Computed values

Compound & Space group & System & measured & Theory & Result \\
\hline
CdCu2S2 & I4/mmm, no. 139 & - & - & WC & density of states within about 0.2 eV of the Fermi level 0.401 states/eV per atom \\
VP2 & P6/mmm, no. 191 & - & - & r2SCAN meta-GGA & density of states within about 0.2 eV of the Fermi level 0.802 states/eV per atom; mean Fermi velocity 5.470 10⁵ m/s \\
A15 Nb3Ga & - & - & - & GGA-PBEsol & density of states within about 0.2 eV of the Fermi level 1.494 states/eV per atom \\
Ni3Sn2P2 & R-3m & - & - & PW91 & density of states within about 0.2 eV of the Fermi level 0.572 states/eV per atom \\
CrB-type CaSi & - & - & - & GGA-PBE & density of states within about 0.2 eV of the Fermi level 0.453 states/eV per atom \\
LiIrGa2 & Fm-3m & at 12 GPa & - & GGA-PBEsol & density of states within about 0.2 eV of the Fermi level 0.345 states/eV per atom; mean Fermi velocity 8.698 10⁵ m/s; shear modulus (Hill average) 49.64 GPa; Young's modulus (Hill average) 137.4 GPa; elastic constant C11 215.2 GPa; elastic constant C12 187.9 GPa \\
fcc Ir & Fm-3m, no. 225 & - & Ir (Fm-3m): product of resistivity and mean free path = 3.8 10⁻¹⁶ Ω m² (film, 295 K, by Fuchs' model, Fuchs-Sondheimer fit of resistivity against thickness) & WC & density of states within about 0.2 eV of the Fermi level 0.910 states/eV per atom; mean Fermi velocity 7.926 10⁵ m/s; Drude plasma energy (mean over directions) 10.74 eV; resistivity times mean free path, ρλ (mean over directions) 3.670 10⁻¹⁶ Ω m² \\
TiFe & Pm-3m, no. 221 & - & - & r2SCAN meta-GGA & density of states within about 0.2 eV of the Fermi level 0.204 states/eV per atom; mean Fermi velocity 5.314 10⁵ m/s \\
rutile IrO2 & - & at 3 gigapascals & - & GGA-PBEsol & density of states within about 0.2 eV of the Fermi level 0.466 states/eV per atom; Drude plasma energy (mean over directions) 3.973 eV; Drude plasma energy (in the basal plane) 4.287 eV; Drude plasma energy (along c) 3.255 eV; resistivity times mean free path, ρλ (mean over directions) 11.88 10⁻¹⁶ Ω m²; resistivity times mean free path, ρλ (in the basal plane) 10.63 10⁻¹⁶ Ω m² \\
TiB2 & P6/mmm, no. 191 & in the MgB2 lattice & - & revPBE & density of states within about 0.2 eV of the Fermi level 0.138 states/eV per atom \\
Ti2O3 & P-3m1, no. 164 & - & Ti2O3 (R-3c): shear modulus = 94.5 GPa & GGA-PBEsol & density of states within about 0.2 eV of the Fermi level 0.412 states/eV per atom; shear modulus (Hill average) 37.26 GPa; Young's modulus (Hill average) 92.81 GPa; elastic constant C11 278.9 GPa; elastic constant C12 106.1 GPa; elastic constant C13 20.61 GPa \\
D022 TaAl3 & - & - & - & GGA-PBE & density of states within about 0.2 eV of the Fermi level 0.165 states/eV per atom; mean Fermi velocity 3.481 10⁵ m/s \\